Within r2SCAN, orthorhombic ZnAlPO [Pca21, orthorhombic] is found to have a density ρ of 3.727 g/cm³, a mean distance to the closest neighbouring atom of 2.000 Å, a lattice constant a of 6.090 Å, a lattice parameter b of 6.971 Å, a unit cell dimension c of 5.849 Å and a mean nearest-neighbour distance of Al of 1.808 Å.
scrutinyite-type SnO2 was studied in r2SCAN, where its density ρ equals 7.032 g/cm³, its mean distance to the closest neighbouring atom equals 2.035 Å, its lattice constant a equals 4.732 Å, its lattice parameter b equals 5.743 Å, its unit cell dimension c equals 5.238 Å and its mean distance between the tin site and the 6 closest atoms equals 2.069 Å. Experimentally, it has a = 4.714, b = 5.727, c = 5.214 Å (powder, X-ray diffraction, on the paper's own axes). Experimentally, SnO2 (rutile, P42/mnm) has a density of 6.994 g/cm³.
rhombohedral ordered Ba0.5Ca0.5S [R-3m, rhombohedral] was studied in r2SCAN, where its density ρ equals 3.595 g/cm³, its mean distance to the closest neighbouring atom equals 2.982 Å, its lattice constant a equals 4.277 Å, its unit cell dimension c equals 21.13 Å and its mean distance between the barium site and the 6 closest atoms equals 3.146 Å.
Within HSE06, SnTiF6 [Fm-3m] is found to have a density ρ of 2.983 g/cm³, a mean distance to the closest neighbouring atom of 1.939 Å, a lattice constant a of 8.548 Å and a mean distance between the titanium site and the 6 closest atoms of 1.873 Å.
CsTlTiF6 [P312] was studied in r2SCAN, where its density ρ equals 4.126 g/cm³, its mean distance to the closest neighbouring atom equals 2.102 Å, its lattice constant a equals 6.453 Å and its mean distance between the titanium site and the 6 closest atoms equals 1.879 Å.
Within r2SCAN, NaSbF6 [R-3] is found to have a density ρ of 3.688 g/cm³, a mean distance to the closest neighbouring atom of 1.941 Å and a mean distance between the antimony site and the 6 closest atoms of 1.896 Å.
Within r2SCAN, BaCo2C2 [I4/mmm] is found to have a density ρ of 6.969 g/cm³, a mean distance to the closest neighbouring atom of 2.163 Å, a lattice constant a of 3.398 Å, a unit cell dimension c of 11.52 Å and a mean distance between the cobalt site and the 4 closest atoms of 1.927 Å.
Within r2SCAN, TiIrRuCu [Pmmm] is found to have a density ρ of 12.41 g/cm³, a mean distance to the closest neighbouring atom of 2.634 Å, a lattice constant a of 3.578 Å, a lattice parameter b of 3.868 Å, a unit cell dimension c of 3.915 Å and a mean distance between the ruthenium site and the 12 closest atoms of 2.679 Å.
Within r2SCAN, trigonal KSnSb [P3m1, trigonal] is found to have a density ρ of 4.195 g/cm³, a mean distance to the closest neighbouring atom of 3.131 Å, a lattice constant a of 4.408 Å, a unit cell dimension c of 6.577 Å and a mean distance between the potassium site and the 6 closest atoms of 3.622 Å.
cubic ordered Ti0.5Hf0.5Cr2 [F-43m, cubic] was studied in r2SCAN, where its density ρ equals 8.621 g/cm³, its mean distance to the closest neighbouring atom equals 2.593 Å, its lattice constant a equals 6.943 Å and its mean distance between the hafnium site and the 16 closest atoms equals 2.911 Å.
Within r2SCAN, rhombohedral HfCuPd3Zn [R3m, rhombohedral] is found to have a density ρ of 11.13 g/cm³, a mean distance to the closest neighbouring atom of 2.600 Å, a lattice constant a of 5.260 Å, a unit cell dimension c of 11.71 Å and a mean distance between the palladium site and the 6 closest atoms of 2.577 Å.
Within r2SCAN, monoclinic Ga3AlNSb3 [Cm, monoclinic] is found to have a density ρ of 5.404 g/cm³, a mean distance to the closest neighbouring atom of 2.288 Å, a lattice constant a of 13.37 Å, a lattice parameter b of 4.100 Å, a unit cell dimension c of 7.023 Å and a β angle of the conventional unit cell of 100.8 deg.